We ran DFT (PBEsol) on LaYAl2O6 (space group Fm-3m) and found that its lowest Γ-point phonon frequency excluding acoustic modes (imaginary reported as negative) is -236.4 1/cm.
We ran GW (G0W0 from PBE) on HfPtS2Se2 (space group Pm) (sheared by +1.5% between the [010] and [100] axes) and found that its calculated minimum vertical band gap is 1.397 eV.
We ran BLYP on willemite-II silicon nitride (space group I-43d) (biaxially strained by +1.5% in the (111) plane) and found that its strain energy is 7.842 meV per atom and its mean in-plane normal stress in the tension-positive convention is 8.067 GPa.
When Cs2AuAsCl6 (space group Fm-3m) is calculated with DFT (PBEsol), the mean atomic volume is 27 Å³ per atom.
When CoNiSi4 (space group R-3m) (uniaxial strain ∥ [0001]: +4.5%) is calculated with DFT (PBE), the N(E) within ~0.2 eV of E_F is 0.211 states/eV per atom, the strain energy is 18.77 meV per atom and the stress along the uniaxial loading direction (positive for tension) is 8.957 GPa.
When Ca2NF (calcium nitride fluoride) (space group P-3m1) is calculated with SevenNet-0+D3(BJ) (machine-learned potential), the mean atomic volume is 16 Å³ per atom.
We ran PET-MAD-S 1.6 (machine-learned potential) on AuB3Sb3 (space group Pm) and found that its lowest Γ-point phonon frequency excluding acoustic modes (imaginary reported as negative) is -74.81 1/cm.
We ran DFT-LDA on Pb2HfRuO6 (space group C2/m) and found that its N(E) within ~0.2 eV of E_F is 0.352 states/eV per atom, its spin polarization P close to the Fermi level is -72.88 % and its largest on-site spin moment is 1.324 μ_B.
When HfZrTiO6 (space group P3m1) is calculated with DFT (PBE), the hole conductivity effective mass (directional harmonic mean) is 0.716 m₀.
When layered perovskite distrontium ruthenate (biaxially strained by +2% in the (100) plane) is calculated with DFT (PBE) (remark: doubtful), the magnetization M is 0.0 Bohr magnetons per atom.
When Ge2HfZrO6 (space group P4/mmm) is calculated with DFT (PBEsol) (remark: doubtful), the hole conductivity effective mass (directional harmonic mean) is 1.587 m₀.
When TiNbSi2 (space group R-3m) is calculated with WC, the N(E) within ~0.2 eV of E_F is 0.590 states/eV per atom and the Fermi-surface average of v_F is 3.580 10⁵ m/s.
When Ga6As3PSb2 (space group P1) is calculated with HSE06@PBE, the calculated minimum vertical band gap is 0.949 eV.
We ran DFT (PBEsol) on gamma-TaNO (biaxially strained by -0.8% in the (001) plane) and found that its mean atomic volume is 13 Å³ per atom. In the lab, unstrained TaNO (C2/m) shows a volume of 13.51 Å³/atom (diffraction).
When AuGaSe2 (space group P3m1) (using the AuScSe2 cell parameters) is calculated with r2SCAN meta-GGA (remark: doubtful), the Fermi-surface average of v_F is 3.857 10⁵ m/s.
When OsRuAs4 (space group P2/m) (+1.5% [001] uniaxial strain, lateral dimensions fixed) is calculated with PET-MAD-S 1.6 (machine-learned potential), the strain energy is 4.497 meV per atom and the stress along the uniaxial loading direction (positive for tension) is 5.451 GPa.
We ran MACE-MPA-0 (machine-learned potential) on MoP (molybdenum phosphide) (space group I41md) and found that its mean atomic volume is 14 Å³ per atom. Experiment gives MoP (P-6m2) a volume of 14.35 Å³/atom (diffraction).
When B3N2P (space group Imm2) (sheared by +4.5% between the [001] and [100] axes) is calculated with MACE-MPA-0 (machine-learned potential), the strain energy is 7.048 meV per atom and the shear stress σ_s is 6.315 GPa.
We ran MACE-MPA-0 (machine-learned potential) on ordered Sn0.3Ge0.4Si0.3 (space group Cm) and found that its elastic-constant Debye temperature T_D is 267.2 K.
When BiTe (space group P-3m1) is calculated with GFN1-xTB (tight binding), the mean atomic volume is 31 Å³ per atom. Measurements on it find a volume of 33.94 Å³/atom (diffraction).
We ran PET-OMat-S (machine-learned potential) on ScGeSbSe4 (space group Cmme) and found that its mean atomic volume is 25 Å³ per atom.
When L12 LaPb3 (space group Pm-3m) (-2% biaxial strain in the (001) plane) is calculated with DFT (PBEsol), the mean atomic volume is 29 Å³ per atom. Measurements on unstrained LaPb3 (Pm-3m) find a volume of 29.52 Å³/atom (diffraction).
We ran rev-vdW-DF2 on WGeO4 (space group P4/mmm) and found that its N(E) within ~0.2 eV of E_F is 0.535 states/eV per atom.
We ran DFT (PBEsol) on InGaAlN3 (space group P3m1) and found that its hole conductivity effective mass (directional harmonic mean) is 0.462 m₀, its G_VRH is 80.98 GPa, its E_VRH is 209.4 GPa, its second-order elastic constant C11 is 282.7 GPa and its second-order elastic constant C12 is 112.1 GPa.